Experimentally, unstrained AlAs (zincblende, F-43m) has a smallest direct gap of 3.03 eV (300 K, excitonic gap, high impurity content, photoluminescence). When the aluminum arsenide AlAs (biaxial ε$_∥$ = -1.5%, (001) plane) is calculated with LDA, the theoretical smallest direct gap is 2.179 eV.
We ran PBEsol on MgZnO2 (R-3m) and found that its lattice constant a is 3.007 Å, its lattice constant c is 14.62 Å, its density is 5.295 g/cm³, its mean distance to the nearest neighbour is 2.111 Å, its shortest distance from O to its first shell of neighbours is 2.101 Å and its longest distance from O to its first shell of neighbours is 2.141 Å.
We ran LDA on HgGa5 (P-6m2) and found that its density of states within about 0.2 eV of the Fermi level is 0.350 states/eV per atom.
When MnBi (P63/mmc) is measured, the ordered moment is 3.9 μB (for Mn, at 5 K, by neutron diffraction, on a single crystal). When MnBi (P63/mmc) is calculated with PBEsol, the density of states within about 0.2 eV of the Fermi level is 0.484 states/eV per atom, the mean Fermi velocity is 5.711 10⁵ m/s, the spin polarisation near the Fermi level is 5.17 % and the largest spin moment on one atom is 3.398 μB.
When orthorhombic lithium manganese rhodium oxide LiMnRhO$_4$ (Imma) (uniaxial [100] strain of +2%) is calculated with PBEsol, the longest distance from Mn to its first shell of neighbours is 1.933 Å and the mean transverse strain is -0.579 %.
When orthorhombic intermetallic Fe$_2$CoPt (Pmm2) is calculated with EAM (force field) (remark: doubtful: it relaxed to a cell whose proportions differ from the given one's by over 8%), the bulk modulus is 229 GPa.
When HgZnS2 (P63mc) is calculated with PBE, the volume is 23 Å³/atom.
We ran rev-vdW-DF2 on orthorhombic AlB$_2$P$_3$ (Cmcm) (under 2 GPa pressure) and found that its longest distance from Al to its first shell of neighbours is 2.282 Å and its change in volume is -7.362 %.
We ran GW (G0W0@PBE) on trigonal copper scandium gallium oxide Cu$_2$ScGaO$_4$ (P$\bar{3}$m1) and found that its theoretical band gap is 2.0 eV.
We ran PBE on monoclinic YNaC$_2$O$_6$ (C2) and found that its lattice constant a is 6.997 Å, its lattice constant b is 5.100 Å, its lattice constant c is 7.517 Å, its density is 3.085 g/cm³, its mean distance to the nearest neighbour is 1.508 Å and its β of the conventional cell is 111.4 °.
Measurements on V5Ge3 (P63/mcm) find a volume of 14.23 Å³/atom (diffraction). When V5Ge3 (I4/mcm) is calculated with PBEsol, the volume is 13 Å³/atom.
We ran PET-OMAD-S (machine-learned potential) on tetragonal ordered Sc$_{0.8}$Ga$_{0.2}$N (I4/mmm) and found that its volume is 11 Å³/atom.